Computed values

According to rigid-ion Morse (force field), pseudobrookite MgTi2O5 (+2% biaxial strain in the (001) plane) has an energy relative to the unstrained cell of 9.520 meV/atom and a mean in-plane stress, positive in tension of 6.329 GPa.
According to PBE, the zinc indium gallium oxide Zn3InGaO6 (R3m, no. 160) (+3% uniaxial strain along [0001]) (remark: doubtful: the differences between the cells may be largely numerical noise or rounding) has a hole mass (harmonic mean over directions) of 0.874 m_e.
At the HSE06@PBE level, the hafnium oxide HfO2 (Pca21, no. 29) (+0.8% uniaxial strain along [100]) shows a calculated smallest direct gap of 6.521 eV. Measurements on unstrained HfO2 (monoclinic, P21/c) find a smallest direct gap of 5.61 eV (powder, 300 K, diffuse reflectance).
At the LAK level, CaZn2PSb (Pmmm, no. 47) (remark: doubtful) shows a density of states within about 0.2 eV of the Fermi level of 0.166 states/eV per atom.
According to PBE, SrPbSn2O6 (I-42m) has a hole mass (harmonic mean over directions) of 1.529 m_e.
At the MACE-MPA-0 (machine-learned potential) level, the Ta-W-Mo compound TaW2Mo (P2/m, no. 10) shows a shear modulus (Hill average) of 121.3 GPa, a Young's modulus (Hill average) of 323.3 GPa, a Poisson's ratio (Hill average) of 0.333, a longitudinal speed of sound in a polycrystal of 5.461 km/s, a transverse speed of sound in a polycrystal of 2.734 km/s and an elastic Debye temperature of 358.7 K.
At the PBEsol level, Ta5NbN6 (P-6) (-1.2% uniaxial strain along [11-20]) shows a mean transverse strain of 0.324 %.
At the r²SCAN+D3(BJ) level, Mg2SbI (R3m) shows an energy of formation of -0.65 eV/atom.
At the GW (G₀W₀@LDA) level, rocksalt SrS (Fm-3m, no. 225) shows a calculated smallest direct gap of 4.739 eV. Measurements on it find a smallest direct gap of 4.83 eV (NaCl structure, 2 K, at X).
At the PBEsol level, the iridium copper fluoride IrCuF8 (Imm2, no. 44) (-1.5% uniaxial strain along [100]) shows a volume of 13.2 Å³/atom.
According to PBEsol, ZrWN2 (P-6m2) has a volume of 12.6 Å³/atom.
According to PBE, the hafnium zirconium oxide HfZrO4 (Pban, no. 50) (remark: doubtful) has a hole mass (harmonic mean over directions) of 1.540 m_e.
At the r2SCAN level, Al2NP (P3m1, no. 156) shows a density of states within about 0.4 eV of the Fermi level of 0.119 states/eV per atom.
According to PBE0, the sodium chloride NaCl (on the lattice of NaBr) has a calculated band gap of 6.58 eV. In the lab, unstrained NaCl (rock-salt, Fm-3m) shows a band gap of 8.5 eV (approximate).
At the r2SCAN level, Ba3ZrTi2O9 (Pmm2) (+1% uniaxial strain along [001]) (remark: doubtful) shows a hole mass (harmonic mean over directions) of 1.371 m_e.
According to Stillinger-Weber (force field), tiemannite (HgSe) has a shear modulus (Hill average) of 18.81 GPa, a Young's modulus (Hill average) of 50.32 GPa, an elastic constant C11 of 70.47 GPa, an elastic constant C12 of 42.16 GPa, an elastic constant C44 of 22.76 GPa and a Poisson's ratio (Hill average) of 0.337. As measured, it has a shear modulus of 14.8 GPa (isotropic average of measured elastic constants), a C11 of 62.2 GPa (ultrasonic wave velocities), a C12 of 43.1 GPa (at 300 K, by pulse-echo sound-velocity measurements), a C44 of 22.7 GPa (zinc blende, 292 K, ultrasound) and a Poisson's ratio of 0.361 (isotropic average of measured elastic constants).